BaGdSi₄ [Immm], (010) biaxial strain, ε∥ = +2%, ε⊥ = 0 by PBEsol => net spin moment 1.14 μB per atom
LaO₆V₂Y [P4/mmm] by PBEsol+U (remark: not the ground state; doubtful) => net spin moment 0.22 μB per atom
Re₂S₇TeV₂ [P3m1] by LDA => net spin moment 0.00 μB per atom
ferberite (FeWO4) [P2/c], +1.6% uniaxial strain along [001], other dimensions held by PBE => net spin moment 0.67 μB per atom
Ca₂O₄Os [Cmce] by PBEsol => net spin moment 0.11 μB per atom
Fe3CoNi2 [P4/mmm], +2% biaxial strain in the (001) plane by r2SCAN => net spin moment 1.95 μB per atom
S₆Sn₂V [P3̄m1], (0001) biaxial strain, ε∥ = +2%, ε⊥ = 0 by PBE+D3(BJ) => net spin moment 0.11 μB per atom
Al₄Co₂MoW [Pmm2], (001) plane strained biaxially by -0.5% by PBE (remark: not the ground state) => net spin moment 0.13 μB per atom
O₄TaTi [Cmmm], (100) biaxial strain, ε∥ = +1%, ε⊥ = 0 by LDA => net spin moment 0.06 μB per atom
L12-ordered Au₃Fe by WC (remark: not the ground state) => net spin moment 0.78 μB per atom; vs measured: Au3Fe (alloy, Fm-3m): saturation moment per atom = 0.725 μB
FeNi [R3̄m], same cell size and shape as FePd by revTPSS => net spin moment 1.83 μB per atom; vs measured: unstrained Fe0.5Ni0.5 (alloy, Fm-3m): saturation moment per atom = 1.56 μB (single crystal, 300 K, disordered, volume magnetization)
FeIrNi₂ [Pmm2], at 6 gigapascals by PW91 => net spin moment 0.96 μB per atom
Co₄Fe₇Ni₃ [P4/mmm] by r2SCAN => net spin moment 2.18 μB per atom
Gd2GaAlO6 [Cm] by PBEsol => net spin moment 1.40 μB per atom
Bi₂GdIO₄ [P4/mmm], at 2 gigapascals by PBEsol => net spin moment 0.88 μB per atom
Se₇TeV₂W₂ [P3m1] by PBE+D3(BJ) => net spin moment 0.14 μB per atom
barium ferroniobate [P4/mmm], initial space group Amm2 by HSE06 => net spin moment 0.50 μB per atom
cubic double perovskite barium iron molybdenum oxide, uniaxial strain ε = -0.75% along [111] by LDA+U => net spin moment 0.40 μB per atom; vs measured: unstrained Ba2FeMoO6 (Fm-3m): saturation moment per atom = 0.372 μB (polycrystal, 10 K, SQUID magnetometry)
Fe₂Ni [I4/mmm] by PBE => net spin moment 1.90 μB per atom
TiVO4, sheet, +1.6% biaxial strain in its plane by LDA+U => net spin moment 0.17 μB per atom
manganese orthotitanate spinel [Fd3̄m] by PBEsol (remark: not the ground state) => net spin moment 1.43 μB per atom; vs measured: saturation moment per atom = 0.0643 μB (spinel)
MnFePdNi5 [Immm], -1.2% biaxial strain in the (010) plane by PBEsol => net spin moment 1.19 μB per atom
trimanganese tetroxide [Fdd2] by r2SCAN => net spin moment 0.00 μB per atom; vs measured: Mn3O4 (spinel): saturation moment per atom = 0.264 μB
EuMg2Bi2 [P-3m1], +1.6% biaxial strain in the (0001) plane by r2SCAN => net spin moment 1.40 μB per atom; vs measured: unstrained EuMg2Bi2 (trigonal CaAl2Si2-type, P-3m1): saturation moment per atom = 1.36 μB (single crystal, 2 K, SQUID magnetometry)